{"compound": "Ag2Sc2S3Se", "space_group": "C2", "method": "PET-OMAD-S (machine-learned potential)", "volume [Å³/atom]": 24.0}
{"compound": "rhombohedral SnLiAs", "space_group": "R-3m, No. 166", "system": "biaxially strained by -1% in the (10-10) plane", "method": "r2SCAN", "remark": "without LO-TO splitting", "highest zone-center phonon frequency [cm-1]": 342}
{"compound": "tetragonal ZnO", "space_group": "I4cm, No. 108", "system": "biaxially strained by -1.5% in the (110) plane", "method": "Tersoff (force field)", "remark": "doubtful: it relaxed to a cell whose proportions differ from the given one's by over 8%", "volume [Å³/atom]": 14.1, "expt.": "unstrained ZnO (P63mc): volume = 11.90 Å³/atom (293 K, diffraction)"}
{"compound": "tetragonal BiTlLi2O4", "space_group": "I-42m, No. 121", "method": "LDA", "mean electron effective mass [m_e]": 0.84}
{"compound": "cubic Cu4AgCa", "space_group": "F-43m, No. 216", "method": "PBEsol", "phonon-limited resistivity at 300 K [μΩ cm]": 9.9}
{"compound": "tetragonal NiRuSc2", "space_group": "P4/mmm, No. 123", "method": "PBEsol", "bulk modulus [GPa]": 138}
{"compound": "tetragonal CuRh2Ti", "space_group": "P4/mmm, No. 123", "method": "r2SCAN", "density of states within about 0.2 eV of the Fermi level [states/eV per atom]": 0.892, "mean Fermi velocity [10⁵ m/s]": 2.793, "Drude plasma energy (mean over directions) [eV]": 4.018, "Drude plasma energy (in the basal plane) [eV]": 4.332, "Drude plasma energy (along c) [eV]": 3.302, "resistivity times mean free path, ρλ (mean over directions) [10⁻¹⁶ Ω m²]": 9.638}
{"compound": "trigonal Al3In3Sb2As4", "space_group": "P3m1, No. 156", "system": "-3% biaxial (11-20) strain at constant perpendicular cell length", "method": "PBEsol", "lowest optical phonon at the zone centre (negative if imaginary) [cm⁻¹]": 25.87}
{"compound": "tetragonal Cu2KAs2", "space_group": "I4/mmm, No. 139", "method": "r2SCAN", "lowest optical phonon at the zone centre (negative if imaginary) [cm⁻¹]": 33.24, "resistivity from phonons at 300 K (in the basal plane) [μΩ cm]": 22.55, "resistivity from phonons at 300 K (along c) [μΩ cm]": 19.03, "electron-phonon coupling constant λ": 0.316, "electrons' mean free path at 300 K [nm]": 9.692}
{"compound": "tetragonal La2AsTe", "space_group": "P4/mmm, No. 123", "method": "RPA@r2SCAN", "formation energy [eV/atom]": -1.67}
{"compound": "Pb3Mg2Se2Te3", "space_group": "Imm2", "method": "PET-MAD-S 1.6 (machine-learned potential)", "volume [Å³/atom]": 29.5}
{"compound": "tetragonal PbHf3Ba4O12", "space_group": "P4/mmm, No. 123", "method": "AM05", "theoretical smallest direct gap [eV]": 1.449}
{"compound": "monoclinic Zr2Ti2N3", "space_group": "C2/m, No. 12", "method": "MACE-MPA-0 (machine-learned potential)", "formation energy [eV/atom]": -1.53}
{"compound": "orthorhombic AgBa2", "space_group": "Amm2, No. 38", "method": "PET-OMat-S (machine-learned potential)", "formation energy [eV/atom]": -0.14}
{"compound": "tetragonal WMn2", "space_group": "I4/mmm, No. 139", "method": "PBEsol", "remark": "doubtful: it relaxed to a cell whose proportions differ from the given one's by over 8%", "volume [Å³/atom]": 12.5}
{"compound": "tetragonal ThCs2Br5I", "space_group": "I4mm, No. 107", "method": "r2SCAN", "formation energy [eV/atom]": -2.15}